Computed values

1. niccolite (nickel monoarsenide), (0001) plane strained biaxially by -2%: MACE-MPA-0 (machine-learned potential) energy relative to the unstrained cell 11.08 meV/atom, mean in-plane stress, positive in tension -5.842 GPa
2. TaSiC₂ [P3m1], (10-10) plane strained biaxially by +1%: PBE lattice constant c 22.37 Å, density 7.681 g/cm³, mean distance to the nearest neighbour 1.979 Å, shortest distance from C to its first shell of neighbours 1.937 Å, longest distance from C to its first shell of neighbours 2.201 Å, strain normal to the (10-10) plane -0.590 %
3. B₄As₃Sb [Cm], (001) plane strained biaxially by -1%: PBEsol volume 14.4 Å³/atom
4. TaMo2B6 [P6/mmm]: PET-OMAD-S (machine-learned potential) lowest optical phonon at the zone centre (negative if imaginary) 89.54 cm⁻¹
5. AlB₅N₆ [R32], uniaxial strain ε = +1.6% along [11-20]: GFN1-xTB (tight binding) (remark: doubtful: it relaxed to a cell whose proportions differ from the given one's by over 8%) volume 10.4 Å³/atom
6. HfZrSi₂O₈ [C222], keeping the HfZrTi₂O₈ lattice: PBE (remark: doubtful) mean electron effective mass 1.28 m_e
7. PbSnO₂ [Cmc2₁], at 3 gigapascals: LDA volume 16.0 Å³/atom
8. CoNi3Sn4 [R3]: PBE volume 16.3 Å³/atom
9. rutile titanium(IV) oxide [P4₂/mnm]: rSCAN volume 10.4 Å³/atom; vs measured: volume = 10.38 Å³/atom (diffraction)
10. Mo₆PbSn [Pm-3]: PBE density of states within about 0.2 eV of the Fermi level 0.620 states/eV per atom
11. Ga₂CO [P3m1], uniaxial strain ε = -0.5% along [11-20]: PBEsol lattice constant a 3.302 Å, lattice constant c 5.232 Å, density 5.648 g/cm³, mean distance to the nearest neighbour 1.967 Å, shortest distance from O to its first shell of neighbours 2.040 Å, longest distance from O to its first shell of neighbours 2.113 Å
12. In₂Ga₂SSe₃ [P3m1]: r2SCAN+D3(BJ) lattice constant a 3.839 Å, lattice constant c 16.39 Å, density 5.063 g/cm³, mean distance to the nearest neighbour 2.519 Å, shortest distance from Ga to its first shell of neighbours 2.409 Å, longest distance from Ga to its first shell of neighbours 2.481 Å